Computed values

B4N3P(010) surface (Cm), film thickness 4.1 Å by HSE06@PBE => theoretical minimum direct band gap 2.852 eV
ZnTe (P6422), (10-10) surface, 6.2 Å film by HSE06@PBE => theoretical minimum direct band gap 2.008 eV [experimental value: bulk ZnTe (F-43m): band gap = 2.26 eV (298 K)]
GaInS2 (R3m), free-standing 2D crystal, 3-layer by r2SCAN+D3(BJ) => theoretical minimum direct band gap 1.504 eV
PtS2Se4Sn2 (Cm) by PBE0@PBE => theoretical minimum direct band gap 2.130 eV
GaIn3Se3Te (Cm), free-standing 2D crystal, layer count 1 by HSE06@PBE => theoretical minimum direct band gap 1.986 eV
MoTe4W (Pmma), free-standing 2D crystal, 2-layer by vdW-DF2 => theoretical minimum direct band gap 0.762 eV
tetragonal silicon disulfide(110) surface (I-42d), film thickness 10.0 Å by PBEsol+D3(BJ) => theoretical minimum direct band gap 2.446 eV
AgCl (silver chloride), thin (001)-oriented layer, ~11 Å thick, outermost Ag replaced by K by r2SCAN+rVV10 => theoretical minimum direct band gap 3.650 eV
beta-silicon nitride(0001) surface, film thickness 7.3 Å by HSEsol => theoretical minimum direct band gap 3.184 eV [experimental value: bulk Si3N4 (γ, spinel, Fd-3m): band gap = 5.05 eV]
Mg3P2 (magnesium phosphide) (P-3m1), (11-20)-oriented surface, film thickness 12.4 Å by HSE06@PBE => theoretical minimum direct band gap 1.631 eV [experimental value: bulk Mg3P2 (Ia-3): band gap = 1.6 eV (approximate value)]
GeN2OSi(100) surface (P21), film thickness 9.6 Å by HSE06@PBE => theoretical minimum direct band gap 4.545 eV
Ga2InPAs2 (I-4m2), (100) surface, 4.0 Å film by PBE+D3(BJ) => theoretical minimum direct band gap 1.256 eV
AgP2SbSe6 (C2), free-standing 2D crystal, 2-layer by HSE06@PBE => theoretical minimum direct band gap 2.110 eV
zinc blende boron phosphide (F-43m) by HSE06 hybrid DFT => theoretical minimum direct band gap 4.360 eV [experimental value: BP (F-43m): smallest direct gap = 4.25 eV (film, photo- and electroreflectance)]
BrClCuLi(11-20) surface (P3m1), film thickness 3.9 Å by HSE06 hybrid DFT => theoretical minimum direct band gap 4.131 eV
brucite H2MgO2 by HSE06@PBE => theoretical minimum direct band gap 6.307 eV
orthorhombic iron ditelluride by WC (remark: doubtful: the gap is so narrow that the bands may be crossed or inverted) => theoretical minimum direct band gap 0.609 eV
AlAs2Ga(11-20) surface (P3m1), film thickness 16.0 Å by PBE+D3(BJ) => theoretical minimum direct band gap 1.341 eV
orthorhombic InS (Pnnm) by HSE06 hybrid DFT => theoretical minimum direct band gap 2.351 eV [experimental value: smallest direct gap = 2.45 eV (single crystal, 290 K, electroreflectance)]
o-hafnium oxide(100) surface (Pca21), film thickness 5.2 Å by HSE06@PBE => theoretical minimum direct band gap 5.915 eV [experimental value: bulk HfO2 (monoclinic, P21/c): smallest direct gap = 5.61 eV (powder, 300 K, diffuse reflectance)]
GaInSSe (P63mc), free-standing 2D crystal, 2-layer by HSE06@PBE => theoretical minimum direct band gap 2.051 eV
InGaSeTe (Cm) by HSE06@PBE => theoretical minimum direct band gap 0.661 eV
BN (boron nitride) (P-6m2), free-standing 2D crystal, 3-layer by DFT (PBEsol) => theoretical minimum direct band gap 4.452 eV [experimental value: BN (hexagonal (layered), P63/mmc): smallest direct gap = 6.42 eV (film, 300 K, photocurrent excitation spectroscopy)]
Al5As4Sb (R3m) by HSE06 hybrid DFT => theoretical minimum direct band gap 1.571 eV